Simulation summary

At the r2SCAN+rVV10 level, Sb3TeSe6 (P21/m) shows a volume of 29.5 Å³ per atom.
According to DFT-r2SCAN, K2ZnSiO4 (Pca2_1, #29) has a volume of 14.3 Å³ per atom.
At the DFT-r2SCAN level, ScGa(BO3)2 (R-3) shows a volume of 9.3 Å³ per atom.
At the DFT-r2SCAN level, Tb3PSe2 (Immm, #71) shows a volume of 23.7 Å³ per atom.
According to r2SCAN+rVV10, CuCdAlTe3 (Cm, #8) has a volume of 29.4 Å³ per atom.
According to DFT-r2SCAN, Mn5Os3 (Amm2) (no spin) has a volume of 11.9 Å³ per atom.
When Cd2P2O7 (P-1) is measured, the volume is 12.12 Å³/atom (292 K, diffraction). At the DFT-r2SCAN level, Cd2P2O7 (C2/m) shows a volume of 12.5 Å³ per atom.
At the r2SCAN+rVV10 level, LiZn2AlSe4 (I-42m, #121) shows a volume of 22.5 Å³ per atom.
According to DFT-r2SCAN, ThRu2P2 (Pnma, #62) has a volume of 16.4 Å³ per atom.
At the r2SCANh level, Pb16Ti15VO48 (I4/mmm, #139) shows a volume of 12.1 Å³ per atom.
At the DFT-r2SCAN level, HfCoSn (P-62m, #189) shows a volume of 17.2 Å³ per atom.
At the DFT-r2SCAN level, ZrTaCo4 (F-43m) shows a volume of 13.3 Å³ per atom.
At the DFT-r2SCAN level, Pt9Ag17Sn (R3m) shows a volume of 16.5 Å³ per atom.
According to DFT-r2SCAN, BaCd2O3 (Pmmn, #59) has a volume of 16.1 Å³ per atom.
Measurements on CaLa2B10O19 (C2) find a volume of 10.33 Å³/atom (diffraction). At the DFT-r2SCAN level, CaLa2B10O19 (C2, #5) shows a volume of 10.3 Å³ per atom.
At the r2SCANh level, luzonite-type In0.75Ga0.25As (P-43m, #215) shows a volume of 26.7 Å³ per atom.